When Sc6AgAuIn4 (I4/mmm) is calculated with PET-MAD-S 1.6 (machine-learned potential) (remark: without LO-TO splitting), the highest-frequency Γ mode without LO–TO splitting is 230 cm-1.

We ran PET-OMat-S (machine-learned potential) on Ti2VBi (P4/mmm) (remark: without LO-TO splitting) and found that its highest-frequency Γ mode without LO–TO splitting is 253 cm-1.

When rock-salt indium(III) phosphide (-0.75% uniaxial strain along [111]) is calculated with DFT-r2SCAN (remark: without LO-TO splitting), the highest-frequency Γ mode without LO–TO splitting is 161 cm-1. When unstrained InP (zinc blende, F-43m) is measured, the highest zone-centre phonon is 302 cm⁻¹ (confocal micro-Raman).

We ran DFT-r2SCAN on Hf6Ag5Au (Cmm2) (remark: without LO-TO splitting) and found that its highest-frequency Γ mode without LO–TO splitting is 163 cm-1.

When TiNbMoRu (F-43m) is calculated with BEEF-vdW (remark: without LO-TO splitting), the highest-frequency Γ mode without LO–TO splitting is 257 cm-1.

When Cs2RbIrO6 (Fm-3m) is calculated with MACE-MPA-0+D3(BJ) (machine-learned potential) (remark: without LO-TO splitting), the highest-frequency Γ mode without LO–TO splitting is 764 cm-1.

When Ga2Al3N5 (R3m) is calculated with PET-OMAD-S (machine-learned potential) (remark: without LO-TO splitting), the highest-frequency Γ mode without LO–TO splitting is 808 cm-1.

When gallium(III) arsenide (GaAs) (P42/mnm) (+3.6% biaxial strain in the (001) plane) is calculated with AM05 (remark: without LO-TO splitting), the highest-frequency Γ mode without LO–TO splitting is 261 cm-1. Experimentally, unstrained GaAs (F-43m) has a highest zone-centre phonon of 269 cm⁻¹ (far-infrared ellipsometry).

When Ag2CuSiSSe3 (Cm) (on the lattice of Ag2CdSiSSe3) is calculated with PET-OMat-S (machine-learned potential) (remark: without LO-TO splitting), the highest-frequency Γ mode without LO–TO splitting is 401 cm-1.

We ran DFT-PBEsol on Sn2Si3C3 (Pm) (-0.5% biaxial strain in the (100) plane) (remark: without LO-TO splitting) and found that its highest-frequency Γ mode without LO–TO splitting is 1022 cm-1.

When HfGe2 (Cmcm) (-3% biaxial strain in the (010) plane) is calculated with DFT-PBEsol (remark: without LO-TO splitting), the highest-frequency Γ mode without LO–TO splitting is 269 cm-1.

When RbLuTe2 (P63/mmc) is calculated with DFT-r2SCAN (remark: without LO-TO splitting), the highest-frequency Γ mode without LO–TO splitting is 161 cm-1.

We ran rVV10 on RuSeF (P3m1) (remark: without LO-TO splitting) and found that its highest-frequency Γ mode without LO–TO splitting is 332 cm-1.

We ran DFT-PBEsol on CsNbO3 (R3m) (remark: without LO-TO splitting) and found that its highest-frequency Γ mode without LO–TO splitting is 637 cm-1.

When NbSiP (P4/nmm) (+4.5% shear strain between [001] and [110]) is calculated with DFT-PBEsol (remark: without LO-TO splitting), the highest-frequency Γ mode without LO–TO splitting is 473 cm-1.

We ran PET-MAD-S 1.6 (machine-learned potential) on Fr2ZnTe2 (Ibam) (remark: without LO-TO splitting) and found that its highest-frequency Γ mode without LO–TO splitting is 181 cm-1.